First-principles data

HSE06 hybrid DFT predicts that CoCu5 (P4/mmm, No. 123) (keeping the CoPt5 lattice) has a computed band-gap energy of 0.00 eV.
HISS predicts that SrCaPb2O6 (Pmc21) has a computed band-gap energy of 1.93 eV.
HSE06 hybrid DFT gives YRu2GeSi (I4mm, No. 107) ((001)-plane biaxial strain: +2%) a computed band-gap energy of 0.00 eV.
HSE06+D3(BJ) predicts that Hf2ZrTiS4Se4 (C2/m, No. 12) has a computed band-gap energy of 0.69 eV.
Measurements on Ga2AsP (alloy, F-43m) find a band gap of 2.0 eV (300 K). PBEsol+D3(BJ) gives CuAu-ordered Ga2AsP (1/1 superlattice) a computed band-gap energy of 1.15 eV.
HSE06 hybrid DFT predicts that SrBiBS4 (C2/m, No. 12) ((100)-plane biaxial strain: -2.4%) has a computed band-gap energy of 2.42 eV.
rVV10 predicts that Si3GeTe4I4 (P1, No. 1) ((010)-plane biaxial strain: -2.25%) has a computed band-gap energy of 0.22 eV.
HSE06 hybrid DFT gives Li2Sn2BrCl5 (P1, No. 1) a computed band-gap energy of 4.53 eV.